Calculations on Mg3BeB16 in No. 6 with HSE06 yield a computed minimum direct band gap of 0.61 eV.
Calculations on Mg2InNbN4 in No. 121 with HSE06 yield a computed minimum direct band gap of 3.48 eV and a bandgap calculated with spin–orbit coupling (SOC) of 3.14 eV.
Calculations on ST12 Ge with HSE06 yield a computed minimum direct band gap of 0.96 eV and a bandgap calculated with spin–orbit coupling (SOC) of 0.92 eV.
With HSE06, we obtain for CaBe2N2 in No. 127 a computed minimum direct band gap of 2.02 eV.
Calculations on InGaN2 in No. 5 with HSE06 yield a computed minimum direct band gap of 1.16 eV and a bandgap calculated with spin–orbit coupling (SOC) of 1.15 eV. In experiments on In0.5Ga0.5N (alloy, wurtzite, P63mc), the band gap is 1.75 eV (film, 295 K, optical absorption).
Calculations on LaBiAl2O6 in No. 26 with HSE06 yield a computed minimum direct band gap of 5.12 eV, a ρ of 7.56 g cm⁻³ and an energy relative to competing phases of 46 meV atom⁻¹.
Calculations on Cs4Li3AlAs2Te2 in No. 49 with HSE06 yield a computed minimum direct band gap of 2.44 eV and a bandgap calculated with spin–orbit coupling (SOC) of 2.23 eV.
Calculations on In2Al3P5 in No. 36 with HSE06 yield a computed minimum direct band gap of 2.57 eV.
Calculations on Li2CdGeO4 in No. 121 with HSEsol yield a computed minimum direct band gap of 4.14 eV, a ρ of 4.89 g cm⁻³ and an energy relative to competing phases of 13 meV atom⁻¹.
Calculations on Hf2O3Se in No. 129 with HSE06 yield a computed minimum direct band gap of 2.65 eV.
With HSE06, we obtain for Bi8In3IrTa3SbO28 in No. 1 a computed minimum direct band gap of 2.40 eV, a bandgap calculated with spin–orbit coupling (SOC) of 1.84 eV, a ρ of 8.82 g cm⁻³ and an energy relative to competing phases of 21 meV atom⁻¹.
Calculations on KBiO3 in No. 148 with HSE06 yield a computed minimum direct band gap of 2.82 eV and a bandgap calculated with spin–orbit coupling (SOC) of 2.72 eV. Measurements on KBiO3 (phase not stated) find a band gap of 2.04 eV.
With HSE06, we obtain for MgAl4As4Te in No. 31 a computed minimum direct band gap of 1.97 eV and a bandgap calculated with spin–orbit coupling (SOC) of 1.86 eV.
Calculations on CuMgBeAlS4 in No. 7 with HSE06 yield a computed minimum direct band gap of 4.12 eV.
With r2SCANh, we obtain for Bi2NiO6 in No. 136 a computed minimum direct band gap of 0.47 eV, a ρ of 8.53 g cm⁻³ and an energy relative to competing phases of 42 meV atom⁻¹.
With HSE06, we obtain for ZnBe2Se3 in No. 44 a computed minimum direct band gap of 3.58 eV.
Calculations on Sr2SnO3 in No. 14 with HSE06 yield a computed minimum direct band gap of 2.78 eV and a bandgap calculated with spin–orbit coupling (SOC) of 2.77 eV.
With HSE06, we obtain for K3CuSnSi3 in No. 31 a computed minimum direct band gap of 1.52 eV and a bandgap calculated with spin–orbit coupling (SOC) of 1.46 eV.
With HSE06, we obtain for Ba3Lu(AsO4)3 in No. 161 a computed minimum direct band gap of 5.57 eV, a ρ of 4.69 g cm⁻³ and an energy relative to competing phases of 36 meV atom⁻¹.
Calculations on Cs3GaCrN4 in No. 52 with HSE06 yield a computed minimum direct band gap of 1.83 eV.
Calculations on SrB2O4 in Pbcn with HSE06 yield a computed minimum direct band gap of 6.94 eV.
Calculations on BaSi2S5 in No. 121 with HSE06 yield a computed minimum direct band gap of 4.23 eV and a bandgap calculated with spin–orbit coupling (SOC) of 4.23 eV.
With HSE06, we obtain for MgZnTeSe in No. 160 a computed minimum direct band gap of 2.25 eV, a bandgap calculated with spin–orbit coupling (SOC) of 1.94 eV, a ρ of 4.43 g cm⁻³ and an energy relative to competing phases of 11 meV atom⁻¹.
With HSE06, we obtain for KAsO3 in No. 2 a computed minimum direct band gap of 5.34 eV and a bandgap calculated with spin–orbit coupling (SOC) of 5.34 eV.
Calculations on Li2Hf6Os5Cu2Sb6 in No. 5 with HSE06 yield a computed minimum direct band gap of 0.99 eV.
With HSE06, we obtain for MgBeSiC2 in No. 156 a computed minimum direct band gap of 4.05 eV.
With HSE06, we obtain for K2CaSnO4 in No. 82 a computed minimum direct band gap of 4.38 eV, a ρ of 3.20 g cm⁻³ and an energy relative to competing phases of 40 meV atom⁻¹.
Calculations on MgB12 in No. 225 with HSE06 yield a computed minimum direct band gap of 1.91 eV.
With HSE06, we obtain for CuAlTeS in No. 9 a computed minimum direct band gap of 2.51 eV, a ρ of 4.56 g cm⁻³ and an energy relative to competing phases of 43 meV atom⁻¹.
With HSE06, we obtain for SiO2 in No. 13 a computed minimum direct band gap of 7.63 eV. Experiment gives SiO2 (P42/mnm) an optical gap of 8.75 eV (single crystal, 290 K, optical absorption threshold).
With HSE06, we obtain for BaCaLuSi2O2N2F5 in No. 82 a computed minimum direct band gap of 3.43 eV and a bandgap calculated with spin–orbit coupling (SOC) of 2.55 eV.
Calculations on MgCN2 in No. 166 with HSE06 yield a computed minimum direct band gap of 5.94 eV.